Calculated properties

According to AM05, rhombohedral Ga2Au2C3 (R3m) has an energy of formation of 1.15 eV per atom.
According to MACE-MPA-0 (machine-learned potential), tetragonal Bi2NiLa (P4/nmm) has an energy of formation of -0.57 eV per atom.
At the PET-OMat-S (machine-learned potential) level, tetragonal InAgGeSe4 (I-4) shows an energy of formation of -0.37 eV per atom.
At the SevenNet-0 (machine-learned potential) level, monoclinic MgCaAsO4F (C2/c) shows an energy of formation of -2.51 eV per atom.
At the r²SCAN level, monoclinic Ni3Ti (P2_1/m) shows an energy of formation of -0.41 eV per atom. Experimentally, Ni3Ti (P63/mmc) has a formation enthalpy of -169 kJ/mol (by direct synthesis calorimetry).
According to HSE06+D3(BJ), tetragonal TeSe2 (P4_12_12) has an energy of formation of 0.14 eV per atom.
According to rev-vdW-DF2, HfP2O6F2 (P-3m1) has an energy of formation of -2.89 eV per atom.
At the r²SCAN+SOC level, tetragonal Al5Ti4Ru (P4/mmm) shows an energy of formation of -0.49 eV per atom.